| compound | symmetry | functional | result | observed |
|---|---|---|---|---|
| SrCu2Sb2 | P4/nmm | r2SCAN+rVV10 | V/N 22 Å³/atom | - |
| orthorhombic Bi1 S3 Sc1 | Pnma, #62 | the RPA on the rivals' mixture (on r2SCAN's orbitals) | RPA energy with respect to decomposition products 9 meV per atom | - |
| altaite (PbTe) | - | G0W0@r2SCAN | calculated G₀W₀ quasiparticle band gap 1.24 eV | band gap = 0.19 eV (rock salt, 4 K, earlier experiment) |
| monoclinic La1 Sc3 Te6 | P2_1/c, #14 | r2SCAN+rVV10 | density ρ 5.53 g/cm^3; signed distance to the hull of all other phases (positive above) 12 meV per atom; cohesive energy Ec 4.74 eV/atom | - |